First-principles data

With r2SCAN+D4, we obtain for Hg₃AsS₄Br in P6₃mc, hexagonal a volume of 25.3 Å^3/atom. Calculations on ErPdGe in Imm2, orthorhombic with DFT-PBE (remark: 4f levels left out) yield a computed band-gap energy of 0.00 eV. Calculations on AgCoF₃ in R3̄c, rhombohedral with r2SCAN+U yield a density ρ of 5.92 g/cm^3 and a formation energy with respect to competing phases of -7 meV/atom. Calculations on BaCuCrS₃ in Cmcm, orthorhombic with r2SCAN, Reuss's bound at 300 K yield a r2SCAN Reuss-averaged bulk modulus at 300 K of 63.8 GPa. With DFT-PBE, we obtain for Mo6AlGe in Pm-3 a computed band-gap energy of 0.00 eV. Calculations on ScRu2Ga in Fm-3m with DFT-PBE yield a magnetic moment of 0.00 μ_B/atom. Calculations on Na₂LiLuBi₂ in P4̄m2, tetragonal with r2SCAN+rVV10 yield a computed band-gap energy of 1.49 eV. Calculations on LiBiO₂ in C2/c, monoclinic with r2SCAN+rVV10 yield a magnetic moment of 0.00 μ_B/atom. Calculations on LiBOF₂ in Cmc2₁, orthorhombic with DFT-PBE yield a volume of 11.2 Å^3/atom. Calculations on Ni3GaSb in P-6m2 with DFT (r2SCAN) yield a shear modulus μ of 70 GPa and a Young's modulus of elasticity of 182 GPa. Calculations on BaIn₂ in P6₃/mmc, hexagonal with DFT (r2SCAN) yield a density ρ of 6.12 g/cm^3, a formation energy with respect to competing phases of 18 meV/atom, a cohesion energy of 2.92 eV atom⁻¹ and a DOS(EF) of 0.04 per eV per atom. With DFT (r2SCAN), we obtain for HoBi in Fm-3m a volume of 30.9 Å^3/atom. Measurements on it find a volume of 30.20 Å³/atom (diffraction). Calculations on Tl₂Cd₃Se₄ in P4̄m2, tetragonal with hybrid DFT (HSE06) yield a computed band-gap energy of 1.78 eV. Calculations on CuGaCl₄ in P4̄2c, tetragonal with DFT (r2SCAN) yield a density ρ of 3.05 g/cm^3, a formation energy with respect to competing phases of -37 meV/atom and a cohesion energy of 3.10 eV atom⁻¹. With DFT (r2SCAN), we obtain for Gd₂LuAu₂ in P4/mbm, tetragonal (remark: the magnetic order is undecided) a magnetic moment of 3.23 μ_B/atom. Calculations on NiTi₃N₄ in P2₁/m, monoclinic with DFT (r2SCAN) yield a volume of 10.4 Å^3/atom. Calculations on LiLuGeO₄ in Cmcm, orthorhombic with DFT (r2SCAN) yield a density ρ of 6.30 g/cm^3, a formation energy with respect to competing phases of 36 meV/atom and a cohesion energy of 5.70 eV atom⁻¹. Calculations on GdAgAl in P-62m with DFT (r2SCAN) yield a magnetic moment of 2.57 μ_B/atom. Calculations on YGe₃ in Cmmm, orthorhombic with DFT (r2SCAN) yield a formation energy of -0.47 eV atom⁻¹. Calculations on Ba₂MnSbO₆ in I4/mmm, tetragonal (double counting: following, kelvin: 600) with PBEsol+DMFT at 600 K, paramagnetic yield an Eg (DMFT, paramagnetic) of 1.3 eV, a largest long-time local moment (z component, paramagnetic DMFT) of 3.9 μ_B and a largest instantaneous local magnetic moment along one axis from DMFT of 3.99 μ_B. With HSEsol, we obtain for KTlS₂ in I4/mcm, tetragonal a computed band-gap energy of 2.39 eV. With DFT (r2SCAN), we obtain for SrNbN₂ in P4/nmm, tetragonal a magnetic moment of 0.00 μ_B/atom. Calculations on MnRuAs in P6̄2m, hexagonal with DFT (r2SCAN) yield a shear modulus μ of 74 GPa and a Young's modulus of elasticity of 195 GPa. Calculations on La2Te in I4/mmm with DFT-PBE yield a density ρ of 6.64 g/cm^3, a formation energy with respect to competing phases of 230 meV/atom, a cohesion energy of 4.46 eV atom⁻¹ and a DOS(EF) of 1.08 per eV per atom. Calculations on Ti2W4Ni3B6 in Immm with DFT (r2SCAN) yield a density ρ of 11.62 g/cm^3, a formation energy with respect to competing phases of 19 meV/atom and a DOS(EF) of 0.33 per eV per atom. With G₀W₀@r2SCAN (with r2SCAN's spin-orbit coupling added), we obtain for SrPb2Cl6 in P-62m a computed direct bandgap Eg,dir (G0W0 with SOC) of 4.54 eV and a computed energy of the minimum direct gap above Eg in G₀W₀ with SO coupling of 0.09 eV. Calculations on Na₂OsF₆ in P3̄1m, trigonal with r2SCAN+rVV10 yield a density ρ of 4.97 g/cm^3, a formation energy with respect to competing phases of 29 meV/atom and a cohesion energy of 4.24 eV atom⁻¹. With hybrid DFT (HSE06), we obtain for Th2TeSe5 in Pm a computed band-gap energy of 1.54 eV. With r2SCAN+rVV10, we obtain for PbFCl-type CaHBr a density ρ of 3.47 g/cm^3, a formation energy with respect to competing phases of -42 meV/atom and a cohesion energy of 3.56 eV atom⁻¹. Experimentally, it has a density of 3.38 g/cm³ (PbClF type, 298 K). With DFT (r2SCAN), we obtain for NaLuW2O8 in I-4 a volume of 12.3 Å^3/atom. Calculations on Li₂LaAs in Cmcm, orthorhombic with DFT (r2SCAN) yield a formation energy of -0.79 eV atom⁻¹. With DFT (r2SCAN), we obtain for MnO in Pbca a maximum atomic magnetic moment μ_max of 3.85 μ_B, a magnetization of 0.00 T and an energy of the lowest non-ferromagnetic order relative to the ferromagnetic state of -209 meV per magnetic atom. In the lab, MnO (Fm-3m) shows an ordered moment of 5 μB (for Mn, neutron diffraction).